Benchmark for Fe2TlS2 (I4/mmm)

Lattice constant c: calculated: r2SCAN 13.05 Å; PBEsol 12.72 Å | experiment: 13.35 Å (X-ray diffraction)
Lattice constant a: calculated: r2SCAN 3.652 Å; PBEsol 3.632 Å | experiment: 3.755 Å (X-ray diffraction)